First-principles data

LiNbO3 in C2/c
functional: r²SCAN
volume: 12.0 Å3/atom
expt.: LiNbO3 (R3c): volume 10.63 Å³/atom (293 K, diffraction)

ZnBeO₂(112̄0) surface in #156, t_film = 7.4 Å
functional: LDA
conduction band minimum below the vacuum level: 3.51 eV

RuTiCaBaO₆ in #47
functional: LDA
volume: 11.6 Å3/atom

CuPt-ordered InGaSb2 in R3m
functional: PBE
volume: 33.3 Å3/atom

SnMgO₃ in #12
functional: rigid-ion Morse (force field)
volume: 12.3 Å3/atom

wurtzite GaSb in P63mc, (11-20) surface, 8.6 Å film
functional: HSE06
VBM depth below vacuum: 5.14 eV
expt.: GaSb (F-43m): ionisation energy 4.71 eV (photothreshold)

BiSb₃Te₆, I substituting for Te (site 2 of 6) in a sheet, 1 in every 12 substituted
functional: PW91
remark: doubtful
WF: 4.34 eV

Al3In in I4/mmm, neutral C interstitial, 36-atom cell
functional: PBEsol
average DOS within approximately ±0.4 eV of the Fermi level: 0.437 states/eV per atom

Cd₃S₂Se in #8, Te substituting for Se (site 1 of 2), 1 in every 6 substituted
functional: PET-MAD-S 1.6 (machine-learned potential)
ΔE_sub: 0.58 eV

C15 Co₂Ti, Mo substituting for Ti, 1 in every 8 substituted
functional: PBEsol
remark: doubtful
net spin magnetic moment per cell: 1.863 μB

In₃ScO₆ in #146
functional: PBEsol
calculated band-gap energy: 2.17 eV

orthorhombic SnSe in #62, 2D sheet, N = 2 layers
functional: HSEsol
calculated band-gap energy: 1.21 eV
expt.: SnSe (alpha phase monolayer, staggered black-phosphorus type, Pnma): band gap 2.12 eV (monolayer, film, 4.2 K, scanning tunneling spectroscopy)

corundum-type In₂O₃(0001) surface, t_film = 9.7 Å
functional: PW91
calculated band-gap energy: 1.47 eV
expt.: bulk In2O3 (corundum (α), R-3c): optical gap 3.7 eV

InGaSSe in P-6m2, neutral Ga-on-In antisite, 32-atom cell, from the pure elements
functional: PET-OMat-S+D3(BJ) (machine-learned potential)
defect formation energy: -0.15 eV

Fe3Sn in P63/mmc
functional: r²SCAN
average DOS within approximately ±0.2 eV of the Fermi level: 0.544 states/eV per atom
spin polarisation near the Fermi level: -27.64 %
largest atomic spin magnetic moment: 2.636 μB
expt.: ordered moment 2.27 μB (D0_19, for Fe, 77 K)

InGaS2 in R3m
functional: r²SCAN+D3(BJ)
lattice parameter a: 3.712 angstrom
unit-cell edge length c: 23.88 angstrom
mass per unit volume: 4.346 g/cc
mean nearest-neighbor separation: 2.428 angstrom
mean layer spacing: 7.959 angstrom

MoSi₂C₃ in #156
functional: PBEsol
average DOS within approximately ±0.4 eV of the Fermi level: 0.335 states/eV per atom

CuAgS in #62, Zn substituting for Ag, 1 in every 8 substituted
functional: PBE
lattice parameter a: 8.647 angstrom
unit-cell edge length b: 3.988 angstrom
unit-cell edge length c: 6.637 angstrom
mean dopant–neighbour distance over the 2 closest atoms: 2.448 angstrom
change in average atomic volume: 2.568 %

LiGaO2 in Pna21
functional: r²SCAN
calculated band-gap energy: 3.91 eV
expt.: optical gap 5.6 eV (at an unstated temperature, on a sample made by ion exchange)

NiMn₂O₃(101̄0) surface in #164, t_film = 8.0 Å
functional: PBEsol
remark: doubtful
mean nearest-neighbor separation: 1.951 angstrom
film thickness t from the outermost nuclear positions: 6.682 angstrom
closest atom–atom distance: 1.877 angstrom

Mg2SnSiN4 in I-4
functional: HSE06@PBE
calculated largest energy gap near the Fermi level: 3.389 eV
calculated HOMO-LUMO energy gap ΔE_HL: 3.389 eV

NiAs-type ScTe in #194, S substituting for Te, doped with 12.5% sulfur and biaxially strained by +1% in the (0001) plane
functional: PBEsol
average DOS within approximately ±0.4 eV of the Fermi level: 0.712 states/eV per atom

ordered TlGaSe₀.₅Te₀.₅S in #28
functional: PBEsol
remark: doubtful: the cell and its end members may not have kept one structure
energy relative to the composition-weighted average of Tl₂Ga₂SeTe₃ and Tl₂Ga₂SeS₃ in their Pma2 forms: 14.82 meV per atom

TaAs in #194
functional: PBEsol
volume: 17.0 Å3/atom